With GGA-PBEsol, we obtain for Cd₂Hg₃Zn₃Te₈ (space group P3m1) a formation enthalpy of -0.27 eV/atom. Experiment gives GaF3 (R-3c) a formation enthalpy of -278 kcal/mol (single crystal, 298 K). Calculations on α-GaF₃ with SCAN (remark: doubtful: it includes the strain energy of another functional's geometry) yield a formation enthalpy of -2.84 eV/atom. With WC, we obtain for CdGaAsSe (space group R3m) a formation enthalpy of -0.40 eV/atom. With HSE06 hybrid DFT, we obtain for LaYIr₄ (space group F4̄3m) (remark: doubtful: it includes the strain energy of another functional's geometry) a formation enthalpy of -0.81 eV/atom. Calculations on CaInSe2 (space group P4/mmm) with SG4 yield a formation enthalpy of -1.18 eV/atom. As measured, AgTlTe (Pnma) has a formation enthalpy of -64 kJ/mol, or -0.22 eV per atom (at 298 K, by electromotive force measurements). Calculations on AgTlTe (space group Pnma) with MACE-MPA-0 (machine-learned potential) yield a formation enthalpy of -0.24 eV/atom. With DFT-LDA, we obtain for Cs₂HgSiSe₄ (space group I4̄) a formation enthalpy of -0.79 eV/atom. Calculations on Nb₃Pt₄ (space group I4/mmm) with r2SCAN meta-GGA yield a formation enthalpy of -0.66 eV/atom. With HSE06 hybrid DFT, we obtain for double perovskite Ba₂CdTeO₆ a formation enthalpy of -2.03 eV/atom. With GGA-PBEsol, we obtain for CaZnSSe (space group Pmm2) a formation enthalpy of -1.20 eV/atom. Calculations on YBiO2S (space group P3m1) with r2SCAN meta-GGA yield a formation enthalpy of -2.28 eV/atom. With OFR2, we obtain for MgPtH4 (space group Immm) a formation enthalpy of -0.26 eV/atom.